DFT results

1. ZnMg$_3$O$_4$ (No. 123), -2.4% biaxial strain parallel to (001): DFT-r2SCAN E$_{strain}$ 12.56 meV/atom, mean in-plane stress σ$_∥$ (positive = tensile) -9.242 GPa
2. Bi$_3$Mg$_6$As (No. 8): DFT-PBEsol avg. distance from Bi to its 7 NNs 2.996 angstrom, avg. distance from As to its 7 NNs 2.850 angstrom
3. tetragonal diplatinum silicide: DFT-r2SCAN density of states N(E) averaged over approximately E$_F$ ± 0.2 eV 0.234 states/eV per atom, Fermi-surface average of v$_F$ 11.19 10⁵ m/s
4. Pb$_3$Y (No. 221), cell parameters taken from YIn$_3$: PBE+SOC calculated bandgap 0.00 eV; vs lab value: unstrained Pb3Y (L1_2, Pm-3m): band gap = 0 eV (a metal, no gap)
5. SnIn$_2$ (No. 225): DFT-r2SCAN theoretical density 6.266 g/cm^3, mean nearest-neighbour distance 3.106 angstrom, length of lattice vector a 7.174 angstrom, ⟨d⟩ from the In site to its 4 NNs 3.106 angstrom
6. VTiB$_2$ (No. 123), cell parameters taken from TiVC$_2$: DFT-PBEsol (remark: without LO-TO splitting) ω$_{max}$(Γ) 788 cm⁻¹
7. CdCa (No. 166): optB88-vdW density of states N(E) averaged over approximately E$_F$ ± 0.4 eV 0.681 states/eV per atom
8. body-centered tetragonal indium metal: AM05 basal-plane ρλ 6.666 10⁻¹⁶ Ω m², ρλ figure of merit for c-axis transport 7.495 10⁻¹⁶ Ω m²
9. YTaO$_4$ (yttrium orthotantalate) (No. 119): DFT-r2SCAN m$_h$* (harmonic average over directions) 2.812 m_0
10. 4H-germanium, relaxed from P63/mmc: Tersoff (force field) total energy per atom referenced to the hexagonal diamond (lonsdaleite) phase 0.000 meV/atom
11. L12 trinickel silicide, uniaxially strained by -0.8% along [110]: DFT-PBEsol (remark: doubtful) intrinsic resistivity at 300 K 34.9 μΩ-cm; vs lab value: unstrained Ni3Si (Pm-3m): resistivity = 80 μΩ cm (295 K, lower end of the range 80–90 quoted in a review's table)
12. β-brass (ZnCu) (No. 221), +2% biaxial strain parallel to (111): MACE-MPA-0 (machine-learned potential) lowest zone-centre optic mode frequency (negative when imaginary) 164.2 cm⁻¹
13. cubic aluminium antimonide, pressure: 4 GPa: GW (G0W0@PBE) calculated bandgap 1.61 eV; vs lab value: AlSb (zincblende, F-43m) at ambient pressure: band gap = 1.6 eV (0 K)
14. hexagonal molybdenum monophosphide, +1.6% uniaxial deformation along [0001], cell otherwise fixed: DFT-r2SCAN intrinsic resistivity at 300 K 11.9 μΩ-cm
15. diamond (carbon): DFT-PBE atomic volume 5.7 Å^3/atom; vs lab value: volume = 5.67 Å³/atom (293 K, diffraction)
16. ZrHfN$_2$ (No. 123): DFT-PBEsol Debye temperature (elastic) 573.6 K